Simulation summary

HSE06 hybrid DFT predicts that pyrochlore In2Ge2O7 (-1.2% uniaxial strain along [110]) has an average volume per atom of 10.4 Å³/atom. In experiments on unstrained In2Ge2O7 (C2/m), the volume is 12.54 Å³/atom (diffraction).

DFT (PBEsol) predicts that Fe2CoSn (space group F-43m) has an average volume per atom of 12.8 Å³/atom.

rev-vdW-DF2 gives Sn2TeS6 (space group P-31m) an average volume per atom of 23.7 Å³/atom.

PET-OMat-S (machine-learned potential) predicts that Cr8Ir (space group I4/mmm) (+3% uniaxial strain along [001]) has an average volume per atom of 12.2 Å³/atom.

DFT (PBEsol) predicts that Zn2Sn2BiAsSb2 (space group P1, triclinic) has an average volume per atom of 30.1 Å³/atom.

MACE-MPA-0 (machine-learned potential) gives CoGe2 (space group Cmce, orthorhombic) (+3% biaxial strain in the (100) plane) an average volume per atom of 15.1 Å³/atom.

rVV10 predicts that Hf4TiS5Se5 (space group P3m1) (+1% biaxial strain in the (0001) plane) has an average volume per atom of 24.0 Å³/atom.

rev-vdW-DF2 predicts that CuGaTe2 (space group Pm, monoclinic) has an average volume per atom of 25.8 Å³/atom.

MS0 gives MgPt2Al (space group P4/mmm, tetragonal) (+0.5% uniaxial strain along [001]) an average volume per atom of 14.7 Å³/atom.

DFT (PBEsol) predicts that FeRuPt4Ni4 (space group P4mm, tetragonal) (+0.75% biaxial strain in the (110) plane) has an average volume per atom of 12.8 Å³/atom.

HSE06 hybrid DFT predicts that Zn3AsCl3 (space group Pm) has an average volume per atom of 26.3 Å³/atom.

MACE-MPA-0 (machine-learned potential) gives MoV2C (space group Cmcm, orthorhombic) an average volume per atom of 11.4 Å³/atom.

DFT (PBEsol) predicts that Pb2MgHgTe4 (space group Cmmm, orthorhombic) has an average volume per atom of 30.3 Å³/atom.

SevenNet-0 (machine-learned potential) gives CaN6 (space group Fddd) (-3.6% biaxial strain in the (100) plane) an average volume per atom of 13.1 Å³/atom.

DFT (PBEsol) predicts that Sr2LaTaO6 (space group C2/m, monoclinic) (-2% biaxial strain in the (001) plane) has an average volume per atom of 14.7 Å³/atom.

DFT (PBEsol) gives InAuAs2 (space group C2/m) an average volume per atom of 21.6 Å³/atom.

r²SCAN+D3(BJ) gives AgC4N3 (space group Ima2, orthorhombic) (+0.8% biaxial strain in the (010) plane) an average volume per atom of 14.9 Å³/atom.

TM predicts that Mg3N2 (space group P-3m1, trigonal) (-1.5% biaxial strain in the (11-20) plane) has an average volume per atom of 11.2 Å³/atom.

r2SCAN meta-GGA gives Al2CuAgO4 (space group P-6m2, hexagonal) an average volume per atom of 10.5 Å³/atom.

PET-OMat-S (machine-learned potential) predicts that Zr3NbGa2C2 (space group P-3m1, trigonal) has an average volume per atom of 16.4 Å³/atom.

DFT (PBEsol) predicts that Mg2Sb2O7 (space group C2/m, monoclinic) has an average volume per atom of 13.8 Å³/atom.

EAM (force field) predicts that MoNiAg2Al6 (space group Amm2, orthorhombic) (-3% uniaxial strain along [100]) has an average volume per atom of 16.8 Å³/atom.

CHGNet 0.3.0 (machine-learned potential) gives α-AgGaO2 (-0.8% uniaxial strain along [0001]) an average volume per atom of 12.5 Å³/atom. Measurements on unstrained AgGaO2 (Pna21) find a volume of 13.59 Å³/atom (293 K, diffraction).

SevenNet-0 (machine-learned potential) gives Y4Zn3Ga (space group R-3m, rhombohedral) (at 2 GPa) an average volume per atom of 22.3 Å³/atom.

r2SCAN meta-GGA predicts that WPt5 (space group P4/mmm, tetragonal) (at 20 GPa) has an average volume per atom of 14.5 Å³/atom.

PET-OMat-S (machine-learned potential) gives Ta3W3Mo2 (space group Immm, orthorhombic) (+2.4% uniaxial strain along [001]) an average volume per atom of 16.9 Å³/atom.

DFT (PBEsol) gives Ta2Mn3Ge (space group R-3m, rhombohedral) (spins parallel) an average volume per atom of 13.3 Å³/atom.

LC-ωPBE gives Ca2Ti2SnO8 (space group C2/m, monoclinic) an average volume per atom of 12.8 Å³/atom.

HSE06 hybrid DFT predicts that La2ScInO6 (space group P21/c) (at 9 GPa) has an average volume per atom of 13.0 Å³/atom.

PET-OMat-S (machine-learned potential) gives Sn5STe4 (space group R-3m, rhombohedral) an average volume per atom of 31.1 Å³/atom.

HSE06 hybrid DFT predicts that CaZnSSe (space group P63mc, hexagonal) has an average volume per atom of 27.2 Å³/atom.

DFT (PBEsol) gives SbGaO2Se (space group P4mm, tetragonal) (+0.75% biaxial strain in the (001) plane) an average volume per atom of 16.5 Å³/atom.